Computed values

| Formula | Symmetry | System | Functional | Remark | Result | experimental value |
|---|---|---|---|---|---|---|
| Cd2SnGeO6 | R3 | +2.4% biaxial strain in the (0001) plane, other dimensions held | LDA | - | electron effective mass 0.11 electron masses | - |
| phenacite-type germanium nitride | - | - | PBEsol | doubtful: it includes the strain energy of another functional's geometry | energy relative to the P31c structure 1.93 meV/atom | - |
| CdC₂Se₂ | Pc, no. 7 | - | PBEsol+D3(BJ) | doubtful | density of states within about 0.2 eV of the Fermi level 0.073 states/eV per atom | - |
| V₃Ni₂Ge | Fd-3m, no. 227 | - | PBE | - | volume 13.0 Å³ per atom | - |
| ordered MoSe₁.₅Te₀.₅ | Imm2, no. 44 | - | PBE+D3(BJ) | - | volume 20.9 Å³ per atom | - |
| CoPbH₃ | Cmcm, no. 63 | at 3 GPa | rVV10 | - | lattice constant a 3.279 Å; lattice constant b 13.47 Å; lattice constant c 4.950 Å; density 8.175 g/cm³; mean distance to the nearest neighbour 1.496 Å; shortest distance from Co to its first shell of neighbours 1.587 Å | - |
| Ir₃Co₃Al₂ | P-6m2, no. 187 | - | PBEsol | - | lattice constant a 5.337 Å; lattice constant c 4.107 Å; density 13.24 g/cm³; mean distance to the nearest neighbour 2.563 Å | - |
| In₆Ga₆TeS₂Se₉ | P31m, no. 157 | +3.6% biaxial strain in the (0001) plane | HSE06@PBE | doubtful: the gap is so narrow that the bands may be crossed or inverted | theoretical smallest direct gap 0.172 eV | - |
| Al₅InP₆ | P31m, no. 157 | - | PET-OMAD-S (machine-learned potential) | - | elastic constant C44 32.45 GPa; Poisson's ratio (Hill average) 0.291; Vickers hardness (empirical estimate) 5.810 GPa; longitudinal speed of sound in a polycrystal 6.771 km/s; transverse speed of sound in a polycrystal 3.679 km/s; elastic Debye temperature 441.5 K | - |
| Sn₃PtSe₈ | P-3m1, no. 164 | - | LDA | - | formation energy -0.36 eV per atom | - |
| CsCl-type PdAl | - | +1% biaxial strain in the (110) plane | MEAM (force field) | - | volume 13.4 Å³ per atom | - |
| aluminum tantalate (AlTaO₄) | Cmmm, no. 65 | at 6 GPa | PBEsol | - | lattice constant a 6.339 Å; lattice constant b 6.437 Å; lattice constant c 2.968 Å; density 7.456 g/cm³; mean distance to the nearest neighbour 1.922 Å; shortest distance from O to its first shell of neighbours 1.913 Å | AlTaO4 (alumotantite, Pbcn) at ambient pressure: density 7.47 g/cm³ |
| zirconium tetrachloride (ZrCl₄) | P2/c, no. 13 | - | r²SCAN+D3(BJ) | - | lattice constant a 6.323 Å; lattice constant b 7.364 Å; lattice constant c 6.225 Å; density 2.825 g/cm³; mean distance to the nearest neighbour 2.393 Å; β of the conventional cell 109.1 ° | a = 6.361, b = 7.407, c = 6.256 Å (X-ray diffraction, on the paper's own axes), density 2.8 g/cm³ (specific gravity) |
| RhO2 | Fm-3m | - | MACE-MPA-0 (machine-learned potential) | - | volume 9.6 Å³ per atom | - |
| YScInN₃ | I4mm, no. 107 | - | rev-vdW-DF2 | - | hole mass (harmonic mean over directions) 0.384 m_e | - |
| 4H-zinc sulfide | - | -0.75% biaxial strain in the (0001) plane | PBEsol | without LO-TO splitting | highest zone-center phonon 341 cm⁻¹ | unstrained ZnS (F-43m): highest zone-centre phonon 277 cm⁻¹ (Raman scattering at room temperature) |
| ordered Cs₀.₅Na₀.₅SnCl₃ | P4/mmm, no. 123 | - | PBEsol | - | volume 32.9 Å³ per atom | - |
| HfSSe | C2/m, no. 12 | at 6 GPa | rev-vdW-DF2 | - | lowest optical phonon at the zone centre (negative if imaginary) 60.30 cm⁻¹ | - |
| ZrSi₅C₆ | P31m, no. 157 | - | PBE | - | electron effective mass 0.59 electron masses | - |
| Na₂PtH₄ | I4/mmm, no. 139 | - | PBE | - | volume 13.5 Å³ per atom | volume 13.49 Å³/atom (diffraction) |
| LaYSc₂O₆ | Pm, no. 6 | at 1.5 GPa | PBE | doubtful | hole mass (harmonic mean over directions) 2.323 m_e | - |
| RuNiBr₆ | - | atomically thin sheet | PBEsol | doubtful | electron affinity 5.74 eV | - |
| BO₂N | - | atomically thin sheet, -0.5% uniaxial strain in its plane, at right angles to a shortest lattice vector | rev-vdW-DF2 | - | lowest optical phonon at the zone centre (negative if imaginary) 204.8 cm⁻¹ | - |
| Ba₃Ge | P6₃/mcm, no. 193 | - | PBE+D3(BJ) | - | density of states within about 0.2 eV of the Fermi level 1.601 states/eV per atom | - |